Simulation summary

At the r2SCAN level, InPaO4 (space group R-3m) shows an ε<sub>s</sub> of 25.3. According to r2SCAN+rVV10, tetragonal ordered K<sub>0.5</sub>Na<sub>0.5</sub>AlSe<sub>2</sub> (space group I422, #97) has an ε<sub>s</sub> of 14.8. According to r2SCAN, erlichmanite (OsS<sub>2</sub>) has an ε<sub>s</sub> of 19.0. According to r2SCAN, monoclinic ZrTi<sub>2</sub>S<sub>6</sub> (space group C2/m, #12) has an ε<sub>s</sub> of 83.4. According to r2SCAN, triclinic Li<sub>10</sub>Sc<sub>3</sub>TeBr<sub>17</sub> (space group P1, #1) has an ε<sub>s</sub> of 11.7. At the r2SCAN level, tetragonal SrLaGaO<sub>4</sub> (space group I4mm, #107) shows an ε<sub>s</sub> of 26.6. In experiments on SrLaGaO4 (alloy, I4/mmm), the static permittivity is 22 (microwave). At the r2SCAN level, monoclinic RbNaSiO<sub>3</sub> (space group Pc, #7) shows an ε<sub>s</sub> of 6.7. At the r2SCAN+rVV10 level, orthorhombic TlCuHfSe<sub>3</sub> (space group Cmcm, #63) shows an ε<sub>s</sub> of 38.8. At the r2SCAN level, monoclinic Ba<sub>7</sub>(CN<sub>2</sub>)<sub>3</sub>F<sub>8</sub> (space group C2/m, #12) shows an ε<sub>s</sub> of 11.1. According to r2SCAN, Ga3O3(PO4) (space group R3m) has an ε<sub>s</sub> of 8.8. According to r2SCAN, tetragonal Li<sub>2</sub>TlInO<sub>4</sub> (space group I-4m2, #119) has an ε<sub>s</sub> of 33.9. At the r2SCAN level, rhombohedral ThVN<sub>3</sub> (space group R3c, #161) shows an ε<sub>s</sub> of 117.3. At the r2SCAN+rVV10 level, YAgCdP2 (space group P3m1) shows an ε<sub>s</sub> of 25.3. At the r2SCAN level, rock-salt NaCl (space group Fm-3m) shows an ε<sub>s</sub> of 5.6. When it is measured, the static permittivity is 5.9 (rocksalt, at 1 kHz). At the r2SCAN+D4 level, monoclinic AgCO<sub>2</sub> (space group C2/m, #12) shows an ε<sub>s</sub> of 8.7. According to r2SCAN+rVV10, cubic perovskite CsCaBr<sub>3</sub> has an ε<sub>s</sub> of 9.2. According to r2SCAN, tetragonal BaZrN<sub>2</sub> (space group P4/nmm, #129) has an ε<sub>s</sub> of 30.0. At the r2SCAN level, monoclinic Sr<sub>2</sub>(CO<sub>3</sub>)F<sub>2</sub> (space group Cm, #8) shows an ε<sub>s</sub> of 7.8. According to r2SCAN+rVV10, baddeleyite-type TiO<sub>2</sub> has an ε<sub>s</sub> of 26.3. As measured, TiO2 (phase not stated) has a static permittivity of 85 (ceramic, 298 K). According to PBEsol, TeO2 (space group P21/c) has an ε<sub>s</sub> of 21.6. As measured, TeO2 (paratellurite, P41212) has a static permittivity of 23.44 (single crystal, 300 K). According to r2SCAN, Li3NbO4 (space group Pmn21) has an ε<sub>s</sub> of 6.5. When Li3NbO4 (phase not stated) is measured, the static permittivity is 15.8 (ceramic, at microwave frequency, sintered at 930 °C for 2 h). At the r2SCAN+rVV10 level, monoclinic NaAuS<sub>2</sub> (space group C2/m, #12) shows an ε<sub>s</sub> of 9.6. At the r2SCAN level, orthorhombic Na<sub>2</sub>TeO<sub>4</sub> (space group Cmmm, #65) shows an ε<sub>s</sub> of 7.0. According to r2SCAN, tetragonal LiAlO<sub>2</sub> (space group I4<sub>1</sub>/amd, #141) has an ε<sub>s</sub> of 14.5. At the r2SCAN level, rhombohedral YScAl<sub>2</sub>C<sub>2</sub>O<sub>2</sub> (space group R-3m, #166) shows an ε<sub>s</sub> of 24.5. According to r2SCAN+rVV10, tetragonal ZrCl<sub>4</sub> (space group I4<sub>1</sub>/amd, #141) has an ε<sub>s</sub> of 15.9. According to r2SCAN+rVV10, monoclinic Sb<sub>2</sub>TeS<sub>2</sub> (space group P2<sub>1</sub>/c, #14) has an ε<sub>s</sub> of 20.0. At the r2SCAN+rVV10 level, rhombohedral CaPb<sub>3</sub>Br<sub>8</sub> (space group R-3m, #166) shows an ε<sub>s</sub> of 13.9. According to LDA, rhombohedral BaTiO<sub>3</sub> (space group R3m, #160) has an ε<sub>s</sub> of 88.1. Measurements on BaTiO3 (R3m) find a static permittivity of 500 (trigonal perovskite, 173 to 203 K, approximate, below 100 MHz). According to r2SCAN+rVV10, tetragonal CuInGeS<sub>4</sub> (space group I-4, #82) has an ε<sub>s</sub> of 10.0. At the r2SCAN level, triclinic ordered Cs<sub>0.5</sub>K<sub>0.5</sub>VS<sub>3</sub> (space group P1, #1) shows an ε<sub>s</sub> of 15.0. At the r2SCAN level, orthorhombic Ge<sub>3</sub>TeS<sub>2</sub> (space group Pnma, #62) shows an ε<sub>s</sub> of 15.0.